* TaWCo₆ (P4/mmm): PBE density 12.58 g/cm³, mean distance to the nearest neighbour 2.536 Å, lattice constant a 3.619 Å, lattice constant c 7.239 Å, mean distance from the W site to its 12 nearest neighbours 2.538 Å
* CuAu-ordered Ga₂AsP: GW (G0W0@LDA) theoretical band gap 1.60 eV [experimental value: Ga2AsP (alloy, F-43m): band gap = 2.0 eV (300 K)]
* α-germanium monoselenide (Pnma): rev-vdW-DF2 theoretical band gap 0.62 eV [experimental value: band gap = 1.14 eV (orthorhombic, single crystal)]
* Rb₃Au₃Sb₂ (R3̄m): PBE (remark: doubtful) mean electron mass 0.38 electron masses